Simulation summary

Compound & Space group & Theory & Volume [Å³/atom] & lab value \\
\hline
nitratine (nitrate of soda) & - & DFT-r2SCAN & 12 & volume = 12.48 Å³/atom (293 K, diffraction) \\
Ir$_{3}$Si$_{4}$ & Pnma & DFT-r2SCAN & 15 & - \\
NiAs-type platinum monobismuthide & - & DFT-r2SCAN & 23 & volume = 22.13 Å³/atom (diffraction) \\
AgAlO$_{4}$Zn$_{2}$ & I-42m & DFT-HSE06 & 12 & - \\